First-principles data

CrZr3Si4C8 [P1, No. 1] by WC (remark: doubtful: it includes the strain energy of another functional's geometry) => heat of formation 0.0 eV atom⁻¹
CrVB2 [Amm2, No. 38], +2.25% biaxial strain in the (001) plane, other dimensions held by BLYP => density of states N(E) averaged over approximately E_F ± 0.2 eV 0.599 states/eV per atom, ⟨v_F⟩ 3.296 10⁵ m/s
Al3B5N5P3 [P3m1, No. 156] by r²SCAN+rVV10 => lattice parameter a 2.744 Å, unit-cell parameter c 25.83 Å, density 2.937 g/cm^3, avg. NN distance r_NN 1.840 Å
Si7C [Pm, No. 6] by MS-B86bl => density of states N(E) averaged over approximately E_F ± 0.2 eV 0.047 states/eV per atom
LiAgCrO4 [I-4], +1.2% uniaxial strain along [001] by WC => energy relative to the unstrained structure 0.147 meV per atom, axial stress under uniaxial loading (tensile positive) 0.285 GPa
triiron boride [I-42m, No. 121], -1.2% biaxial strain in the (100) plane by MVS => calculated bandgap energy 0.0 eV
ZrAlGe [Cmcm] by DFT-r2SCAN => density of states N(E) averaged over approximately E_F ± 0.2 eV 0.436 states/eV per atom
ZnNa2SiSe4 [I-4, No. 82] by DFT-HSE06 => effective mass of electrons 0.24 m_e
Mg2GdAu [I4/mmm] by PET-OMat-S (machine-learned potential) => bulk modulus B_0 62 GPa
Co2TaMg [Fm-3m, No. 225], on the lattice of MgTaIr2 by DFT-r2SCAN => calculated bandgap energy 0.0 eV
lanthanum vanadium trioxide [C2/m, No. 12] by DFT-r2SCAN => maximum atom-resolved spin moment 1.498 Bohr magnetons [measured: LaVO3 (Pnma): ordered moment 1.3 μB (for V, roughly, by neutron scattering)]
ZnCs2Si [Cmcm, No. 63] by PBE0-1/3 => calculated direct band gap 1.954 eV
cinnabar (HgS) [P3221], +1.5% biaxial strain in the (11-20) plane, other dimensions held by r²SCAN+D3(BJ) => energy relative to the unstrained structure 1.728 meV per atom, average in-plane stress (tensile positive) 0.807 GPa
Pt3Hf2SSe9 [Cm, No. 8] by r²SCAN+D3(BJ) => effective mass of electrons 0.66 m_e
GaInSSe [P3m1, No. 156] by DFT (LDA) => Voigt–Reuss–Hill shear modulus 19.03 GPa, VRH Young's modulus 47.91 GPa, elastic constant C11 86.62 GPa, elastic constant C12 24.58 GPa, elastic constant C13 18.22 GPa
CoTi [Pm-3m, No. 221], +1% biaxial strain in the (110) plane by BEEF-vdW => density of states N(E) averaged over approximately E_F ± 0.2 eV 0.931 states/eV per atom, ⟨v_F⟩ 3.355 10⁵ m/s, electron spin polarization in an energy window around E_F 49.46 %, maximum atom-resolved spin moment 1.003 Bohr magnetons, energy relative to the unstrained structure 1.683 meV per atom, average in-plane stress (tensile positive) 2.478 GPa